* VReS4, freestanding sheet, +1% in-plane biaxial strain: hybrid DFT (HSE06) calculated energy gap 1.46 eV
* La2HfN2S2 (P-6m2, No. 187): DFT (r2SCAN) formation energy per atom -1.68 eV per atom
* NaCl-type SnP: PBE+D3 (remark: doubtful: it includes the strain energy of another functional's geometry) total energy with respect to the I4mm structure -4.97 meV/atom
* fluorite-type TiH2, under an applied pressure of 6 GPa: DFT (LDA) D(E) averaged from about 0.2 eV below to about 0.2 eV above EF 0.536 states/eV per atom, Fermi-surface average of vF 2.021 10⁵ m/s
* PbRuO3 (Pm-3m, No. 221): DFT (PBE) atomic volume 12.7 Å^3/atom
* Ga3AlIn2N6 (P31m, No. 157): DFT (r2SCAN) CBM effective mass 0.16 m_e
* RbAg4In6 (P-6m2, No. 187): DFT (r2SCAN) mass density 7.494 g/cm^3, average nearest-neighbor distance ⟨dNN⟩ 2.973 Å, unit cell dimension a 8.209 Å, lattice constant c 4.579 Å, mean first-shell distance ⟨R⟩ for the Ag site 2.945 Å
* SrBi2TiO6 (R32, No. 155): DFT (PBEsol) hole eff. mass (directional harmonic avg.) 0.566 m_e
* RbFeTiO4 (Imm2, No. 44): DFT (r2SCAN) maximum site-projected spin moment 3.940 Bohr magnetons
* Cs2PbO3 (Cmcm, No. 63): DFT (PBEsol) formation energy per atom -1.28 eV per atom
* CaZrO2S (P4/mmm, No. 123): DFT (r2SCAN) calculated energy gap 2.39 eV
* WVS4 (P-6m2, No. 187), +0.5% equibiaxial strain in (0001): PBE+D3(BJ) D(E) averaged from about 0.2 eV below to about 0.2 eV above EF 0.301 states/eV per atom, spin polarisation of the electronic states near the Fermi level -42.06 %, maximum site-projected spin moment 0.635 Bohr magnetons
* LiBrF6 (R-3, No. 148): DFT (PBEsol) C33 60.41 GPa, C44 3.60 GPa, isotropic Poisson ratio (VRH) 0.270
* CuI (P4/nmm): PBE+D3(BJ) unit cell dimension a 4.034 Å, lattice constant c 6.252 Å, mass density 6.217 g/cm^3, average nearest-neighbor distance ⟨dNN⟩ 2.660 Å, min. I–1NN distance 2.660 Å, longest I bond length in the first coordination shell 2.660 Å; vs expt.: CuI (marshite, F-43m): density 5.63 g/cm³
* α-Zr (P6_3/mmc, No. 194): DFT (PBEsol) atomic volume 22.4 Å^3/atom; vs expt.: volume 23.28 Å³/atom (diffraction)
* CdZn5O6 (Cm): AM05 atomic volume 12.5 Å^3/atom